First-principles data

| Formula | Symmetry | System | Functional | Theoretical band gap [eV] | measured |
|---|---|---|---|---|---|
| intermetallic Cu₅Sn | R32, no. 155 | - | HISS | 0.00 | Cu5Sn (phase not stated): band gap 0 eV (metallic, no gap) |
| tetragonal YC₂ | - | (001) face, 12.3 Å thick film | GGA-PBEsol | 0.00 | bulk YC2 (I4/mmm): band gap 0 eV (a metal, no gap) |